Computed values

alpha-CF$_4$ (C2/c) / SevenNet-0+D3(BJ) (machine-learned potential) / mean atomic volume 13.9 Å^3/atom; vs experiment: volume 13.28 Å³/atom (diffraction)
La-Zr-Pb compound LaZr$_2$Pb (Cmcm) / vdW-DF3-opt1 / mean atomic volume 27.5 Å^3/atom
tungsten aluminum selenide (WAlSe$_4$) (Pmmm) / PET-OMAD-S (machine-learned potential) / mean atomic volume 21.6 Å^3/atom
yttrium gallium selenide (Y$_3$GaSe$_2$) (Immm) / r2SCAN meta-GGA / mean atomic volume 24.6 Å^3/atom
MnNi2Al5 (I4/mmm) / SCAN / mean atomic volume 13.0 Å^3/atom
Ta-Co compound Ta$_7$Co$_6$ (R-3m) / PET-MAD-S 1.6 (machine-learned potential) / mean atomic volume 14.1 Å^3/atom
TiSn3SSe7 (P3m1) / r²SCAN+D3(BJ) / mean atomic volume 24.8 Å^3/atom
Ac$_2$OH$_4$ (R-3m) / HSE06 hybrid DFT / mean atomic volume 13.8 Å^3/atom
zirconium copper telluride (Zr$_6$CuTe$_2$) (P-62m) / r2SCAN meta-GGA / mean atomic volume 21.5 Å^3/atom
Cu-Zn compound Cu$_4$Zn$_5$ (I4/mmm), +1% biaxial strain in the (001) plane / r2SCAN meta-GGA / mean atomic volume 12.7 Å^3/atom
NbWS3Se (R3m) / GFN1-xTB (tight binding) / mean atomic volume 16.8 Å^3/atom
gold silver indium antimonide (Au$_3$AgIn$_3$Sb$_2$) (I-4m2), -2% biaxial strain in the (110) plane / PET-OMAD-S (machine-learned potential) / mean atomic volume 23.2 Å^3/atom
zirconium ruthenium silicide (ZrRuSi) (P-62m) / PET-MAD-S 1.6 (machine-learned potential) / mean atomic volume 15.9 Å^3/atom; vs experiment: volume 15.78 Å³/atom (diffraction)
SiGe$_4$ (R-3m), +2% biaxial strain in the (11-20) plane / r2SCAN meta-GGA / mean atomic volume 22.9 Å^3/atom
gallium selenide (GaSe$_2$) (P1), +1.6% uniaxial strain along [100] / HSE06 hybrid DFT / mean atomic volume 27.0 Å^3/atom
Ag$_2$HgSiSe$_3$Te (Cm), +0.75% biaxial strain in the (010) plane / HSE06 hybrid DFT / mean atomic volume 27.5 Å^3/atom
blue gold (AuIn$_2$), +1.5% biaxial strain in the (110) plane / DFT (PBEsol) / mean atomic volume 23.7 Å^3/atom; vs experiment: unstrained AuIn2 (Fm-3m): volume 22.91 Å³/atom (diffraction)
Nb-Co compound NbCo$_3$ (I4/mmm), at 1.5 GPa / MACE-MPA-0 (machine-learned potential) / mean atomic volume 12.3 Å^3/atom
HfCo4Ge6 (I-42m), +0.5% uniaxial strain along [110] / MACE-MPA-0 (machine-learned potential) / mean atomic volume 14.8 Å^3/atom
lead cadmium tin selenide (Pb$_2$CdSnSe$_4$) (R3m) / DFT (PBEsol) / mean atomic volume 26.3 Å^3/atom
Ni-Pd-Au-In compound NiPdAu$_2$In (P3m1) / DFT (PBEsol) / mean atomic volume 17.3 Å^3/atom
In$_2$B$_2$Al$_3$As$_7$ (R3m), -3% biaxial strain in the (0001) plane / GFN1-xTB (tight binding) / mean atomic volume 19.6 Å^3/atom
barium iron tin oxide (Ba$_3$FeSn$_2$O$_9$) (P-3m1) / AM05 / mean atomic volume 13.6 Å^3/atom
magnesium boride (MgB$_4$) (Pnma), +2.4% biaxial strain in the (100) plane / r2SCAN meta-GGA / mean atomic volume 9.1 Å^3/atom; vs experiment: unstrained MgB4 (Pnma): volume 9.04 Å³/atom (diffraction)
HfZrGe2O8 (P-42m) / MACE-MPA-0 (machine-learned potential) / mean atomic volume 10.9 Å^3/atom
Ba-Zn compound BaZn$_2$ (Imma) / SOGGA / mean atomic volume 24.0 Å^3/atom
barium aluminum copper sulfide (BaAlCuS$_3$) (Cmcm) / DFT-LDA / mean atomic volume 19.1 Å^3/atom
CsMnFeO6 (P-31m) / PET-OMat-S (machine-learned potential) (remark: not the ground state) / mean atomic volume 16.3 Å^3/atom
C2H2N2O (Pnma), at 4 GPa / MACE-MPA-0+D3(BJ) (machine-learned potential) (remark: doubtful: it relaxed to a cell whose proportions differ from the given one's by over 8%) / mean atomic volume 9.5 Å^3/atom
tetragonal CHN, at 4 GPa / r²SCAN+rVV10 / mean atomic volume 9.8 Å^3/atom
scandium carbide (Sc$_2$C) (P-3m1), -1.5% biaxial strain in the (0001) plane / HSE06 hybrid DFT / mean atomic volume 17.5 Å^3/atom
PdPbF6 (R-3m) / vdW-DF3-opt2 / mean atomic volume 13.5 Å^3/atom